1. hexagonal WO3 [P6/mmm]: PBEsol (remark: doubtful) computed smallest direct gap 1.327 eV [experiment: WO3 (P21/c): smallest direct gap 3.5 eV (direct optical gap, photoelectrochemical)]
2. SbNbN2Cl2 [R3m], +6.75% shear strain between [1-100] and [0001]: optB88-vdW (remark: doubtful: so small a gap may close between the k-points) computed band gap 0.0 eV
3. rocksalt germanium monoselenide [No. 225], +3% biaxial strain parallel to (001): PBEsol density 5.539 g/cm³, mean distance to the nearest neighbour 2.774 Å, shortest distance from Se to its first shell of neighbours 2.774 Å, longest distance from Se to its first shell of neighbours 2.862 Å, strain normal to the (001) plane -0.197 % [experiment: unstrained GeSe (Pnma): density 5.6 g/cm³]
4. SnSTe, nanosheet: r2SCAN (remark: doubtful) work function 5.1 eV
5. MgZnO2 [No. 8]: HSE06@PBE computed band gap 3.6 eV [experiment: Mg0.5Zn0.5O (alloy): band gap 4.5 eV (film)]
6. Ca2HfSnO6 [No. 123]: MACE-MPA-0 (machine-learned potential) volume 14 Å³ per atom
7. CuGaSi [No. 129], -4.5% equibiaxial strain in (001), other strain components zero: LDA computed band gap 0.0 eV
8. HfTiSi4 [No. 38]: PBEsol (remark: doubtful: it includes the strain energy of another functional's geometry) formation energy -0.7 eV per atom
9. Hg2STe [No. 156], -0.5% biaxial strain parallel to (0001): Stillinger-Weber (force field) energy relative to the unstrained cell 0.351 meV/atom, mean in-plane stress, positive in tension -0.371 GPa
10. defect chalcopyrite cadmium aluminum selenide, +2.4% biaxial strain parallel to (001): SevenNet-0 (machine-learned potential) energy relative to the unstrained cell 3.560 meV/atom, mean in-plane stress, positive in tension 0.894 GPa
11. La6ZnGeC2 [No. 123]: PBEsol volume 26 Å³ per atom
12. beta-quartz germania: HSE06 computed smallest direct gap 4.985 eV [experiment: GeO2 (rutile, P42/mnm): band gap 4.68 eV (10 K, optical absorption)]
13. Mg2Ni3P [No. 166], ε_[0001] = +0.5%, uniaxial: PBEsol density of states within about 0.2 eV of the Fermi level 0.502 states/eV per atom, energy relative to the unstrained cell 0.238 meV/atom, uniaxial stress, positive in tension 1.275 GPa
14. AgNiAsCl [R3m], +1.6% biaxial strain in the (0001) plane: PBE volume 19 Å³ per atom
15. Y2ScBN4 [No. 25]: PBE volume 14 Å³ per atom
16. Sc2AlP3 [No. 187]: LDA volume 17 Å³ per atom
17. manganese bismuth [No. 194]: PBEsol net magnetic moment 1.7 μB per atom [experiment: saturation moment per atom 1.92 μB (NiAs type, low-temperature phase)]
18. K4Cl3Br [Pmmm]: PBE computed band gap 4.9 eV
19. PdNi6 [No. 148]: MACE-MPA-0 (machine-learned potential) volume 12 Å³ per atom
20. scandium mononitride [No. 186], cell parameters taken from InN: PBE lowest optical phonon at the zone centre (negative if imaginary) 168.7 cm⁻¹
21. BaO [P4/nmm]: revTPSS computed band gap 3.5 eV [experiment: BaO (Fm-3m): band gap 4.2 eV (single crystal)]
22. tantala [No. 65], -2% biaxial strain parallel to (100): HSE06@PBE computed band gap 3.9 eV [experiment: unstrained Ta2O5 (phase not stated): band gap 3.9 eV]
23. elemental silver: PW91 mean Fermi velocity 13.93 10⁵ m/s, shear modulus (Hill average) 26.48 GPa, Young's modulus (Hill average) 72.54 GPa, elastic constant C11 112.1 GPa, elastic constant C12 82.99 GPa, elastic constant C44 39.54 GPa [experiment: shear modulus 27 GPa (approximate), Young's modulus 79 GPa (fcc), C11 122 GPa (fcc), C12 92 GPa (cubic, single crystal, 298 K, adiabatic), C44 46.1 GPa (fcc, 298 K)]
24. Ag4AsF [No. 166], at p = 5 GPa: PBE+D3(BJ) density of states within about 0.2 eV of the Fermi level 0.173 states/eV per atom
25. HfSSe, nanosheet, uniaxial ε = +3.2% along the shortest lattice translation: PBE hole mass (harmonic mean over directions) 0.212 m_e, energy relative to the unstrained cell 8.343 meV/atom, uniaxial stress, positive in tension 2.104 N/m
26. SiSn [P-3m1]: PBEsol density of states within about 0.2 eV of the Fermi level 0.292 states/eV per atom
27. AuTe2I [Pmma], +1.5% shear strain between [010] and [100]: r2SCAN computed band gap 0.0 eV
28. Cd7Al [P4/mmm]: PBE lowest optical phonon at the zone centre (negative if imaginary) 43.85 cm⁻¹
29. TaNbO5 [No. 31], ε_[010] = -0.5%, uniaxial: LDA energy relative to the unstrained cell 0.484 meV/atom, uniaxial stress, positive in tension -1.990 GPa
30. Sn3GeO8 [No. 12]: LDA (VWN) computed band gap 0.8 eV
31. silicon dioxide [No. 56], +0.8% biaxial strain parallel to (100): PBEsol volume 14 Å³ per atom [experiment: unstrained SiO2 (P3221): volume 12.56 Å³/atom (diffraction)]
32. Ca3MnSi2O8 [No. 15]: PBE+U largest spin moment on one atom 4.630 μB